{"formula": "In1 N3 Sc2", "sg": "I4/mmm, No. 139", "xc": "r2SCAN", "theoretical bandgap [eV]": 0.92}
{"formula": "PbSrZr2O6", "sg": "P4/mmm", "xc": "PBE", "theoretical bandgap [eV]": 3.19}
{"formula": "Cd2 Se3 Zn1", "sg": "P3m1, No. 156", "case": "biaxially strained by -0.75% in the (11-20) plane", "xc": "PBE", "theoretical bandgap [eV]": 0.67, "experimental value": "unstrained Cd2 Se3 Zn1 (alloy, P63mc): band gap 1.99 eV (295 K, photoluminescence)"}
{"formula": "SnIn2SiO6", "sg": "I4/m", "xc": "HSE06", "theoretical bandgap [eV]": 0.00}
{"formula": "Cu2 S3 Sc2 Se1", "sg": "C2, No. 5", "xc": "PBE0", "theoretical bandgap [eV]": 2.85}
{"formula": "Ag1 F2 Li1", "sg": "Cm, No. 8", "case": "uniaxial strain ε = -2.4% along [100]", "xc": "AM05", "theoretical bandgap [eV]": 0.90}
{"formula": "copper(II) oxide", "sg": "P42/mmc, No. 131", "xc": "TPSS", "theoretical bandgap [eV]": 0.00}
{"formula": "S1 Se2 Sn3", "sg": "P-3m1, No. 164", "xc": "HSE06", "theoretical bandgap [eV]": 0.35}
{"formula": "AsBNP", "sg": "P3m1", "xc": "PBE+D4", "theoretical bandgap [eV]": 0.00}
{"formula": "rutile nickel(II) fluoride", "sg": "P42/mnm, No. 136", "xc": "r2SCAN", "remark": "doubtful", "theoretical bandgap [eV]": 2.99, "experimental value": "band gap 9.0 eV"}
{"formula": "hexagonal yttrium orthoaluminate", "sg": "P63/mmc, No. 194", "xc": "HSE06@PBE", "theoretical bandgap [eV]": 5.44}
{"formula": "Au1 Cu5 Sn6", "sg": "P-3m1, No. 164", "case": "uniaxial strain ∥ [0001]: +1.5%, transverse dimensions constant", "xc": "optB86b-vdW", "theoretical bandgap [eV]": 0.00}